Task: estimate the rVV10 result for Ga2Se2Te in R-3m.
Answer: bulk elastic modulus 39 GPa

Task: estimate the LDA result for CaSnS$_2$ in P4/mmm.
Answer: bulk elastic modulus 66 GPa

Task: estimate the PET-MAD-S 1.6 (machine-learned potential) result for TiTaCSi in Pmm2.
Answer: bulk elastic modulus 171 GPa

Task: estimate the PBEsol result for Cd$_2$GeSiN$_4$ in I$\bar{4}$.
Answer: bulk elastic modulus 174 GPa

Task: estimate the PET-OMAD-S+D3(BJ) (machine-learned potential) result for Cd2Hg3S2Te3 in R3m.
Answer: bulk elastic modulus 50 GPa

Task: estimate the MACE-MPA-0 (machine-learned potential) result for V$_4$Cr in R$\bar{3}$m.
Answer: bulk elastic modulus 219 GPa

Q: What does PBEsol give for HfTaSi$_2$C$_4$ in P3m1?
A: The bulk elastic modulus is 193 GPa.

Task: estimate the PET-OMat-S+D3(BJ) (machine-learned potential) result for Na$_2$AgCl$_3$ in Immm.
Answer: bulk elastic modulus 34 GPa

Q: What does PET-MAD-S 1.6 (machine-learned potential) give for TlSiP in R3m?
A: The bulk elastic modulus is 64 GPa.

Task: estimate the PBEsol result for In$_3$Ga$_2$AlSb$_6$ in Pmm2.
Answer: bulk elastic modulus 45 GPa

Task: estimate the PET-OMAD-S (machine-learned potential) result for Cd$_3$MgS$_3$Te in R3m.
Answer: bulk elastic modulus 52 GPa

Task: estimate the PBEsol result for LaZrNi4Ga2 in P-6m2.
Answer: bulk elastic modulus 119 GPa

Task: estimate the PET-OMat-S (machine-learned potential) result for K$_2$Li$_2$SeTe in P4mm.
Answer: bulk elastic modulus 21 GPa

Task: estimate the PET-OMAD-S (machine-learned potential) result for BaSrRu4Ge2AsP in Amm2.
Answer: bulk elastic modulus 81 GPa

Task: estimate the PBEsol result for BaSI in Immm.
Answer: bulk elastic modulus 20 GPa

Task: estimate the rigid-ion Morse (force field) result for Mg$_2$GeO$_4$ in Imma.
Answer: bulk elastic modulus 162 GPa
In the lab, Mg2GeO4 (Pnma) shows a bulk modulus of 124.6 GPa (powder, synchrotron XRD in a diamond-anvil cell).